Calculated properties

- Fe2PtPdNi4 [P4/mmm]: DFT-PBEsol unit-cell edge length a 3.633 angstrom, c lattice constant 7.197 angstrom, theoretical density 11.33 g/cm3, average nearest-neighbor distance ⟨d_NN⟩ 2.556 angstrom
- MnFePd2Ni4 [Pmm2, no. 25]: DFT-r2SCAN unit-cell edge length a 3.647 angstrom, unit cell dimension b 3.675 angstrom, c lattice constant 7.333 angstrom, theoretical density 9.434 g/cm3, average nearest-neighbor distance ⟨d_NN⟩ 2.543 angstrom
- C6H9NO4S [P21/c, no. 14], at 2 GPa: HSE06+D3 unit-cell edge length a 9.899 angstrom, unit cell dimension b 6.767 angstrom, c lattice constant 11.22 angstrom, theoretical density 1.724 g/cm3, average nearest-neighbor distance ⟨d_NN⟩ 1.156 angstrom, distance from carbon to the closest atom in its first coordination shell 1.076 angstrom
- VSn2Pt2Se10 [P-3m1, no. 164]: rev-vdW-DF2 unit-cell edge length a 3.769 angstrom, c lattice constant 27.79 angstrom, theoretical density 7.132 g/cm3, average nearest-neighbor distance ⟨d_NN⟩ 2.616 angstrom
- NaLiInGaS4 [I-4, no. 82]: DFT-PBEsol unit-cell edge length a 5.964 angstrom, c lattice constant 10.47 angstrom, theoretical density 3.055 g/cm3, average nearest-neighbor distance ⟨d_NN⟩ 2.397 angstrom
- SiI3F [Pnma], at 4.5 GPa: r2SCAN+D3(BJ) unit-cell edge length a 8.515 angstrom, unit cell dimension b 10.41 angstrom, c lattice constant 6.601 angstrom, theoretical density 4.858 g/cm3, average nearest-neighbor distance ⟨d_NN⟩ 2.071 angstrom, average distance from the Si site to its first coordination shell 1.587 angstrom
- HfZr5O6 [P-62m, no. 189]: DFT-r2SCAN unit-cell edge length a 5.277 angstrom, c lattice constant 6.380 angstrom, theoretical density 7.884 g/cm3, average nearest-neighbor distance ⟨d_NN⟩ 2.170 angstrom
- Al2Te3 (aluminum telluride) [I41md, no. 109], +1.2% uniaxial strain along [110]: DFT-HSE06 unit-cell edge length a 7.747 angstrom, c lattice constant 11.97 angstrom, theoretical density 4.039 g/cm3, average nearest-neighbor distance ⟨d_NN⟩ 2.602 angstrom, distance from aluminum to the closest atom in its first coordination shell 2.578 angstrom, maximum distance from Al to its first-shell neighbors 2.677 angstrom [measured: unstrained Al2Te3 (disordered-vacancy wurtzite type, P63mc): density = 4.54 g/cm³]
- CB4Cl6O [R3m, no. 160]: HSE06+D3 unit-cell edge length a 11.22 angstrom, c lattice constant 7.609 angstrom, theoretical density 1.705 g/cm3, average nearest-neighbor distance ⟨d_NN⟩ 1.613 angstrom, distance from oxygen to the closest atom in its first coordination shell 1.132 angstrom, maximum distance from O to its first-shell neighbors 1.132 angstrom [measured: a = 11.15, c = 7.586 Å (292 K, diffraction)]
- LaNbVSi2C [P4/mmm, no. 123]: DFT-PBEsol unit-cell edge length a 4.168 angstrom, c lattice constant 22.43 angstrom, theoretical density 5.982 g/cm3, average nearest-neighbor distance ⟨d_NN⟩ 2.309 angstrom, distance from carbon to the closest atom in its first coordination shell 2.084 angstrom, maximum distance from C to its first-shell neighbors 2.091 angstrom
- Bi2Te3 (bismuth telluride) [C2/m, no. 12], at 1.5 GPa: rev-vdW-DF2 unit-cell edge length a 15.54 angstrom, unit cell dimension b 4.309 angstrom, c lattice constant 9.690 angstrom, theoretical density 8.212 g/cm3, average nearest-neighbor distance ⟨d_NN⟩ 2.994 angstrom, distance from bismuth to the closest atom in its first coordination shell 2.977 angstrom [measured: Bi2Te3 (tellurobismuthite, Bi2Te2S type, R-3m) at ambient pressure: density = 7.862 g/cm³ (298 K, X-ray diffraction)]
- HgGaCl4 [P-1, no. 2]: HSE06+D3 unit-cell edge length a 6.549 angstrom, c lattice constant 9.443 angstrom, theoretical density 3.880 g/cm3, average nearest-neighbor distance ⟨d_NN⟩ 2.237 angstrom, distance from gallium to the closest atom in its first coordination shell 2.156 angstrom, maximum distance from Ga to its first-shell neighbors 2.273 angstrom
- Ag2Cu3CoSn2 [Pm, no. 6], at 2 GPa: DFT-r2SCAN unit-cell edge length a 4.634 angstrom, unit cell dimension b 4.398 angstrom, c lattice constant 5.925 angstrom, theoretical density 9.663 g/cm3, average nearest-neighbor distance ⟨d_NN⟩ 2.635 angstrom, distance from silver to the closest atom in its first coordination shell 2.641 angstrom
- NaAuC2 [P4/mmm], -1% biaxial strain in the (001) plane: DFT-HSE06 unit-cell edge length a 3.756 angstrom, c lattice constant 5.210 angstrom, theoretical density 5.513 g/cm3, average nearest-neighbor distance ⟨d_NN⟩ 1.796 angstrom, distance from gold to the closest atom in its first coordination shell 1.988 angstrom, maximum distance from Au to its first-shell neighbors 1.988 angstrom
- ZnS [P63mc], at 5 GPa: DFT-HSE06 unit-cell edge length a 3.758 angstrom, c lattice constant 42.99 angstrom, theoretical density 4.309 g/cm3, average nearest-neighbor distance ⟨d_NN⟩ 2.301 angstrom, distance from zinc to the closest atom in its first coordination shell 2.301 angstrom, maximum distance from Zn to its first-shell neighbors 2.307 angstrom [measured: ZnS (wurtzite 2H, P63mc) at ambient pressure: density = 4.09 g/cm³ (X-ray density)]
- V2Sn2S5Se3 [Pm]: rev-vdW-DF2 unit-cell edge length a 6.439 angstrom, unit cell dimension b 3.498 angstrom, c lattice constant 11.42 angstrom, theoretical density 4.755 g/cm3, average nearest-neighbor distance ⟨d_NN⟩ 2.442 angstrom, β angle of the conventional unit cell 91.19 °
- CrW3C2N2 [P3m1, no. 156]: DFT-r2SCAN unit-cell edge length a 2.834 angstrom, c lattice constant 11.22 angstrom, theoretical density 13.95 g/cm3, average nearest-neighbor distance ⟨d_NN⟩ 2.125 angstrom
- MnFe [Cmmm], -1.2% biaxial strain in the (010) plane: DFT-PBEsol (remark: doubtful) unit-cell edge length a 3.426 angstrom, unit cell dimension b 10.50 angstrom, c lattice constant 3.431 angstrom, theoretical density 8.941 g/cm3, average nearest-neighbor distance ⟨d_NN⟩ 2.425 angstrom, distance from manganese to the closest atom in its first coordination shell 2.424 angstrom
- PbCO3 (lead carbonate) [Pmmn, no. 59], at 4 GPa: r2SCAN+rVV10 unit-cell edge length a 4.919 angstrom, unit cell dimension b 5.194 angstrom, c lattice constant 4.474 angstrom, theoretical density 7.764 g/cm3, average nearest-neighbor distance ⟨d_NN⟩ 1.555 angstrom, distance from carbon to the closest atom in its first coordination shell 1.286 angstrom [measured: PbCO3 (cerussite, Pnma) at ambient pressure: density = 6.6 g/cm³ (specific gravity)]
- W2Ru3Ni [Cm]: DFT-r2SCAN unit-cell edge length a 8.960 angstrom, unit cell dimension b 2.722 angstrom, c lattice constant 7.557 angstrom, theoretical density 14.47 g/cm3, average nearest-neighbor distance ⟨d_NN⟩ 2.624 angstrom, β angle of the conventional unit cell 114.7 °
- Cs2PdTe2 [Immm, no. 71]: DFT-PBEsol unit-cell edge length a 4.069 angstrom, unit cell dimension b 8.194 angstrom, c lattice constant 11.14 angstrom, theoretical density 5.610 g/cm3, average nearest-neighbor distance ⟨d_NN⟩ 3.103 angstrom
- HfV3O6 [R-3, no. 148], -0.8% biaxial strain in the (0001) plane: DFT-HSE06 unit-cell edge length a 7.677 angstrom, c lattice constant 13.68 angstrom, theoretical density 6.100 g/cm3, average nearest-neighbor distance ⟨d_NN⟩ 1.896 angstrom, distance from vanadium to the closest atom in its first coordination shell 1.862 angstrom, maximum distance from V to its first-shell neighbors 2.228 angstrom
- Al2Se3 (aluminum selenide) [Pna21, no. 33], +0.8% uniaxial strain along [100]: DFT-r2SCAN unit-cell edge length a 6.617 angstrom, unit cell dimension b 10.99 angstrom, c lattice constant 12.18 angstrom, theoretical density 4.364 g/cm3, average nearest-neighbor distance ⟨d_NN⟩ 2.413 angstrom, distance from selenium to the closest atom in its first coordination shell 2.363 angstrom [measured: unstrained Al2Se3 (defect wurtzite, P63mc): density = 3.91 g/cm³]
- TaRhCoPt [Pmmm]: DFT-PBEsol unit-cell edge length a 3.736 angstrom, unit cell dimension b 3.822 angstrom, c lattice constant 3.863 angstrom, theoretical density 16.19 g/cm3, average nearest-neighbor distance ⟨d_NN⟩ 2.673 angstrom, distance from tantalum to the closest atom in its first coordination shell 2.673 angstrom